CuKPb₂S₂F₂ [P4̄m2] by r2SCAN => V/N 20.2 Å³/atom
epsilon-TeI₄ by rev-vdW-DF2 => calculated electronic band gap 1.36 eV
SnSc₄PTe₂ [P2/m] by MACE-MPA-0 (machine-learned potential) => V/N 24.0 Å³/atom
La₄PTe₂O [P2/m] by LAK => density of states within about 0.2 eV of the Fermi energy 0.433 states/eV per atom
Co₂MoB₄ [Immm] by PBEsol => density of states within about 0.2 eV of the Fermi energy 0.261 states/eV per atom
tetragonal WNiSr₂O₆ by mBJ => calculated electronic band gap 3.21 eV; vs measured: band gap 3.17 eV (powder, diffuse reflectance)
CdZn2Se3 [P3m1] by MACE-MPA-0 (machine-learned potential) => VRH shear modulus G 19.16 GPa, VRH-averaged elastic modulus E 50.93 GPa, c11 79.95 GPa, c12 35.08 GPa, c13 30.41 GPa, c33 94.66 GPa
Al₂Ag₂TaGe [I4/mmm] by PBEsol => V/N 16.5 Å³/atom
ordered InAl₀.₅Ga₀.₅Se₃ [P1], [001] axis strained uniaxially by +1.5% by SevenNet-0 (machine-learned potential) => V/N 28.6 Å³/atom
Cd2PbO4 [Pbam] by optPBE-vdW => calculated electronic band gap 0.00 eV; vs measured: Cd2PbO4 (amorphous): optical gap 1.8 eV
Cs₂GeClBr₃ [Immm], -3% equibiaxial strain in (001) by SCAN => calculated electronic band gap 1.28 eV
Ga₂MnMo₃C₂ [P3m1] by r2SCAN => lattice parameter a 3.032 Å, cell length c 12.91 Å, mass per unit volume 8.179 g/cm³, mean nearest-neighbour distance 2.238 Å
ordered Mg₀.₂₅Zn₀.₇₅Co [P4/mmm] by r2SCAN => net magnetization 0.80 Bohr magnetons per atom
AlAg₂ [C2/c] by PBEsol => heat of formation -0.12 eV/atom
Pt7Pb [Fm-3m], +2% biaxial strain in the (110) plane, other dimensions held by GFN1-xTB (tight binding) => strain energy 16.49 meV atom⁻¹, average in-plane stress (tensile positive) 6.497 GPa
ordered Ca₃As₁.₅P₀.₅ [Cm] by PBEsol => electron effective mass m* 0.59 m_e
Cu4In3Sb [Cmmm] by r2SCAN => V/N 19.3 Å³/atom
MnPd2 [Cmcm], on the lattice of MnFe2 by HSE06 => calculated electronic band gap 0.00 eV
Hg4Zn2Se5Te [P3m1] by r2SCAN (remark: doubtful) => cell length c 21.35 Å
GeH3BCl5NSi [P21/m], at 1 GPa by r2SCAN+D3(BJ) => hole eff. mass (directional harmonic avg.) 2.260 m_e
Sn₂Pd₃Ni₅Sr₄Ge₆ [Fmm2], using the Sr₄Pd₃Au₅Sn₂Ge₆ cell parameters by r2SCAN => density of states within about 0.4 eV of the Fermi energy 0.585 states/eV per atom
Sr3GeO [Pnma], +2.4% uniaxial strain along [010] by PBEsol0 (remark: doubtful: the k-mesh, or the interpolation on it, may be too coarse) => calculated smallest direct gap 1.351 eV
ordered CsCuCdSe₁.₅S₀.₅ [Cm] by HSE06 => electron effective mass m* 0.28 m_e
In₂AlPdRh₂Zr₃ [Amm2], -2% equibiaxial strain in (001) by r2SCAN => V/N 18.1 Å³/atom
cubic perovskite CaRbH₃, +2.4% equibiaxial strain in (001) by GW (G0W0@PBE) => calculated smallest direct gap 5.859 eV
PbS₂ [Fm3̄m] by MACE-MPA-0 (machine-learned potential) => V/N 24.2 Å³/atom
PdTi [P4/nmm] by PET-OMat-S (machine-learned potential) => heat of formation -0.53 eV/atom
Pb₃Pd₂RuMg₃ [P6̄2m] by vdW-DF-cx (remark: doubtful: it includes the strain energy of another functional's geometry) => heat of formation -0.19 eV/atom
C₄H₁₁NO₂Se [Pmn2₁], using the C₄H₁₁NO₂S cell parameters by TASK => hole eff. mass (directional harmonic avg.) 1.458 m_e
NiFe₂B₂ [P4/mbm] by PBEsol+SOC => calculated electronic band gap 0.00 eV
PtNb2S6 [P-1], P-1 order by optB88-vdW => density of states within about 0.4 eV of the Fermi energy 0.400 states/eV per atom
NiRb₂Br₅ [I4mm] by PBEsol => largest local spin magnetic moment μ_spin 0.636 Bohr magnetons